Calculated properties

Sb6S2Se2Te5 (space group C2/m, no. 12) was studied in HSE06+D3(BJ), where its calculated lowest direct bandgap equals 0.662 eV. Within HSE06 hybrid DFT, a (010) slab of TiSi2C3 (space group Imm2, no. 44) (film thickness 9.6 Å) is found to have a calculated lowest direct bandgap of 1.044 eV. A sheet of AuInTe2 (space group Pccm) (2 layers) was studied in PBEsol+D4, where its calculated lowest direct bandgap equals 0.976 eV. Within HSE06 hybrid DFT, alpha-AgVO3 is found to have a calculated lowest direct bandgap of 3.353 eV. Within r2SCAN+D4, the (010) surface of SrCaO4 (space group C2/m) (7.1 Å film) is found to have a calculated lowest direct bandgap of 2.550 eV. The (010) surface of Ba2GeO2Te2 (space group P21/m) (15.9 Å film) was studied in HSE06 hybrid DFT, where its calculated lowest direct bandgap equals 1.897 eV. The (110) surface of pyrite-type MgTe2 (space group Pa-3) (9.9 Å film) was studied in r2SCAN meta-GGA, where its calculated lowest direct bandgap equals 1.308 eV. Ag2AlBSe4 (space group I-4, no. 82) was studied in r2SCAN meta-GGA, where its calculated lowest direct bandgap equals 1.881 eV. Within HSE06+D3(BJ), Mo3S2Se4 (space group Cm, no. 8) is found to have a calculated lowest direct bandgap of 1.981 eV and a hole effective mass (harmonic mean over directions) of 0.776 m_e. Within DFT-LDA, a (10-11) slab of SnBr2 (space group P63/m, no. 176) (film thickness 8.1 Å) is found to have a calculated lowest direct bandgap of 2.874 eV. When bulk SnBr2 (Pnma) is measured, the band gap is 3.4 eV (powder, 300 K, diffuse reflectance). CaAlSiH (space group P3m1, no. 156) was studied in DFT (PBEsol) (remark: doubtful: the gap is so narrow that the bands may be crossed or inverted), where its calculated lowest direct bandgap equals 1.143 eV. A (11-20) slab of AgTlO2 (space group R-3m, no. 166) (film thickness 12.0 Å) was studied in HSE03, where its calculated lowest direct bandgap equals 0.528 eV. Within HSE12s, BSi2P (space group I-42d, no. 122) is found to have a calculated lowest direct bandgap of 0.902 eV. Within r2SCAN meta-GGA, a (110) slab of Ba2Ti3Se8 (space group C2/m, no. 12) (film thickness 19.8 Å) is found to have a calculated lowest direct bandgap of 0.944 eV. Within DFT-LDA, a (100) slab of Cd3Hg2S3Se2 (space group C2, no. 5) (film thickness 14.1 Å) is found to have a calculated lowest direct bandgap of 0.747 eV. Within HSE06 hybrid DFT, a (11-20) slab of Ga3AlP2Sb2 (space group R3m, no. 160) (film thickness 6.1 Å) is found to have a calculated lowest direct bandgap of 0.819 eV. Within DFT (PBEsol), Pb7S3Se4 (space group C2/m) is found to have a calculated lowest direct bandgap of 0.179 eV. Within DFT-LDA, a sheet of Hf5SSe8Te (space group Cm) (1 layer) is found to have a calculated lowest direct bandgap of 1.122 eV. The (11-20) surface of Sr3SSe2 (space group P-3m1) (4.3 Å film) was studied in DFT-LDA, where its calculated lowest direct bandgap equals 2.858 eV. The (100) surface of Pb2Sn2S3Te (space group P-1) (20.7 Å film) was studied in r2SCAN meta-GGA (remark: doubtful: the cells may differ in a second way, such as a distortion that only some of them made, so their differences needn't come from the stated change), where its calculated lowest direct bandgap equals 0.388 eV. A (11-20) slab of In2Ga2STe3 (space group R3m, no. 160) (film thickness 4.1 Å) was studied in HISS, where its calculated lowest direct bandgap equals 1.216 eV. Within r2SCAN+rVV10, a (100) slab of ordered Cd0.5Zn0.5O (space group Pna21, no. 33) (film thickness 14.7 Å) is found to have a calculated lowest direct bandgap of 0.593 eV. Within HSE06 hybrid DFT, the (010) surface of Ag2CdSiSeTe3 (space group Cm) (13.1 Å film) is found to have a calculated lowest direct bandgap of 1.489 eV. A (10-10) slab of SrNiO3 (space group P63mc, no. 186) (film thickness 9.3 Å) was studied in HSE06 hybrid DFT, where its calculated lowest direct bandgap equals 3.407 eV.